Crystal, Space group, System, Theory, Remark, Result, experiment
GeBi2STe3, -, "sheet, +4.5% in-plane uniaxial strain perpendicular to the shortest lattice vector, other dimensions fixed", MACE-MPA-0 (machine-learned potential), -, E(ε) − E(0) 9.292 meV/atom; uniaxial membrane stress (negative in compression) 2.845 N/m, -
SnGe3S4, C2/m, on the lattice of SnGe3Se4, r2SCAN+rVV10, doubtful: the gap is so narrow that the bands may be crossed or inverted, theoretical lowest direct bandgap 0.091 eV, "Ge0.75Sn0.25S (Pnma): smallest direct gap = 1.43 eV (nanostructure, diffuse reflectance)"